Computed values

Compound	Symmetry	Case	Functional	Remark	Atomic volume [Å³/atom]	measured
Ba₂AgMg₄Al₃	P4̄m2, No. 115	-	PET-OMat-S (machine-learned potential)	-	27.8	-
UPdZn	P-62m	-	SevenNet-0 (machine-learned potential)	not the ground state	18.9	-
TiMoTaO₆	P3̄1c, No. 163	-1.5% uniaxial strain along [11-20]	GGA-PBEsol	-	11.0	-
Sc₂CoAs	Amm2, No. 38	-	GGA-PBEsol	-	16.8	-
CrVF₆	R3̄, No. 148	-	GGA-PBEsol	-	11.9	-
SnSeO	P3₁, No. 144	-1% biaxial strain in the (0001) plane	MACE-MPA-0+D3(BJ) (machine-learned potential)	-	24.3	-
rock-salt tin monosulfide	-	-	MACE-MPA-0 (machine-learned potential)	-	25.1	volume 24.39 Å³/atom (diffraction)
LiZrPdIn	P4̄3m, No. 215	-	r2SCAN meta-GGA	-	17.6	-